- ZnMgSSe (P3m1, trigonal), under 1.5 GPa: HSE06@PBE calculated bandgap energy 3.1 eV
- rutile-type silica: vdW-DF2 calculated bandgap energy 5.6 eV; vs experiment: optical gap 8.75 eV (single crystal, 290 K, optical absorption threshold)
- Cd2SSe (P4/nmm, tetragonal): r2SCAN calculated bandgap energy 0.2 eV
- zinc telluride (ZnTe), under biaxial strain of +1% in the (111) plane: PBE calculated bandgap energy 1.0 eV; vs experiment: unstrained ZnTe (F-43m): band gap 2.3 eV (300 K)
- lanthanum tantalate (LaTaO4) (I-4m2, tetragonal), ε_[110] = +0.5%, uniaxial: PBEsol calculated bandgap energy 2.3 eV
- GeSi5 (I-4m2), -0.5% biaxial strain in the (110) plane: GW (G0W0 from PBE) calculated bandgap energy 1.0 eV
- ScPb2BiO6 (Amm2, orthorhombic): r2SCAN (remark: doubtful: the gap is so narrow that the bands may be crossed or inverted) calculated bandgap energy 0.1 eV
- Na3CuCl4 (P-43m): PBE calculated bandgap energy 1.8 eV
- GaAl5As6 (P3m1): HSE06@PBE calculated bandgap energy 1.9 eV
- InAl3N4 (P3m1): PBE calculated bandgap energy 1.3 eV
- alpha-LiFeO2-type lithium indium oxide, under biaxial strain of -2.4% in the (001) plane: HSE06@PBE calculated bandgap energy 3.3 eV; vs experiment: LiInO2 (I41/amd): optical gap 4.0 eV (from a Tauc plot, at an unstated temperature, by diffuse reflectance, on a powder)
- KLaZr2O6 (I-42m, tetragonal), under biaxial strain of -3.6% in the (001) plane: LDA calculated bandgap energy 3.9 eV